Calculations on GeHf₅N₈ in Pm with vdW-DF2 (remark: doubtful) yield an electron effective mass m* of 0.43 m₀.

Calculations on hafnium orthosilicate in P2 with PBEsol yield an electron effective mass m* of 0.59 m₀.

With PBEsol, we obtain for Pb2ZrSnO6 in P4/mmm an electron effective mass m* of 0.26 m₀.

Calculations on Sc2ZrSiO7 in Cm with PBE yield an electron effective mass m* of 2.17 m₀.

With PBEsol, we obtain for BaCaO₆Ti₂ in P4/mmm (ε_[001] = -2%, uniaxial) an electron effective mass m* of 0.55 m₀.

With r2SCAN+rVV10, we obtain for LaLuS₈Ta₂ in Cm (with the lattice vectors of LaScTa₂S₈) an electron effective mass m* of 0.45 m₀.

With PBEsol, we obtain for strontium titanium oxide in P4mm ((001) in-plane biaxial strain of +0.8%) an electron effective mass m* of 0.56 m₀. As measured, SrTiO3 (Pm-3m) has an electron mass of 1.5 mₑ (a cyclotron mass, at a low temperature, by quantum oscillations, on electron-doped single crystals).

Calculations on O₆Si₂Ti in C222 ((001) in-plane biaxial strain of +1.5%) with PBEsol (remark: doubtful) yield an electron effective mass m* of 2.62 m₀.

With PBEsol, we obtain for BiInO3 in R32 an electron effective mass m* of 0.46 m₀.

Calculations on anatase titania with LDA yield an electron effective mass m* of 0.54 m₀. Experiment gives TiO2 (I41/amd) an electron mass of 1 m_e (anatase, smallest effective mass, slightly oxygen-deficient).

With PBEsol, we obtain for NiO₆Si₂Sr in C2/c (remark: doubtful) an electron effective mass m* of 2.67 m₀.

Calculations on In6P3As2Sb in P-4m2 (at 8 GPa) with PBEsol yield an electron effective mass m* of 0.04 m₀.

With r2SCAN+D3(BJ)-ATM, we obtain for Sn3ZnO4 in P-1 an electron effective mass m* of 0.45 m₀.

With PBEsol, we obtain for Ge₅Si₉ in R3m an electron effective mass m* of 0.26 m₀.

With PBE, we obtain for NaNbSe₂ in P6₃/mmc ((0001) in-plane biaxial strain of -2.4%) an electron effective mass m* of 0.45 m₀.

Calculations on In3Ga2AlP6 in Cm with r2SCAN yield an electron effective mass m* of 0.22 m₀.

With PBEsol, we obtain for Ge₇Si₃ in R3m an electron effective mass m* of 0.26 m₀.

With PBEsol, we obtain for rhombohedral AlBiO₃ (-2.25% (0001) biaxial strain, out-of-plane dimension fixed) an electron effective mass m* of 0.36 m₀.

Calculations on MoS₄W in P6̄m2 with r2SCAN yield an electron effective mass m* of 0.55 m₀.

Calculations on AlB₂N₃ in P6₃/mmc with PBEsol+D3(BJ) yield an electron effective mass m* of 0.69 m₀.

Calculations on monoclinic indium digermanate (ε_[010] = -2%, uniaxial) with PBEsol yield an electron effective mass m* of 0.24 m₀.

With PBE+D3(BJ), we obtain for orthorhombic silicon diphosphide in Pbam (shear strain of +1.5% between the [010] and [001] directions) an electron effective mass m* of 0.30 m₀.

With PBE, we obtain for CuNbO₃ in R3̄c an electron effective mass m* of 0.52 m₀.

With LDA, we obtain for wurtzite magnesia (+3% (112̄0) biaxial strain, out-of-plane dimension fixed) an electron effective mass m* of 0.33 m₀.

Calculations on Pb2ZrTiO6 in Pmm2 (+0.5% biaxial strain in the (001) plane) with r2SCAN (remark: doubtful) yield an electron effective mass m* of 1.15 m₀.

With PBEsol, we obtain for AgGaSeTe in Cc (remark: doubtful: the gap is so narrow that the bands may be inverted) an electron effective mass m* of 0.04 m₀.

With PBEsol, we obtain for Al₃As₄In₄P₃ in R3m (+1% (0001) biaxial strain, out-of-plane dimension fixed) an electron effective mass m* of 0.05 m₀.

With PBEsol, we obtain for Hf₂MgO₅ in Cmcm an electron effective mass m* of 0.48 m₀.

Calculations on Hf₂O₅Sc₂Se₂ in I4/mmm (pressure: 4 GPa) with PBEsol yield an electron effective mass m* of 0.52 m₀.

Calculations on AsIn₄P₃ in Cc with mBJ yield an electron effective mass m* of 0.09 m₀.

With PBEsol, we obtain for paraelectric LN (remark: doubtful) an electron effective mass m* of 0.57 m₀.

With PBE+D3(BJ), we obtain for Al2SeS in P63mc an electron effective mass m* of 0.49 m₀.